compound & symmetry & functional & result & experiment \\
\hline
CoB & Pnma & vdW-DF-cx & formation energy -0.44 eV/atom & - \\
Li2SO4·H2O & P21 & DFT (PBEsol) & calculated band gap 5.78 eV & - \\
andradite (Fe2Ca3Si3O12) & - & r2SCAN meta-GGA & spin moment of Fe 3.99 μB & - \\
alpha-BeBr2 & - & MACE-MPA-0 (a learned potential that was trained on PBE), at its own relaxed structure and not DFT's & volume 32.8 Å³/atom & volume 26.77 Å³/atom (diffraction) \\
KNO3 phase II & - & revPBE+D3 & volume 16.7 Å³/atom & volume 15.96 Å³/atom (298 K, diffraction) \\
BiTlTe2 & R-3m & BEEF-vdW & formation energy -0.32 eV/atom & - \\
Ba & Im-3m & B3LYP & volume 68.5 Å³/atom & volume 62.50 Å³/atom (5 K, diffraction) \\
D024 Pd3Hf & - & HSEsol & volume 15.3 Å³/atom & volume 15.57 Å³/atom (diffraction) \\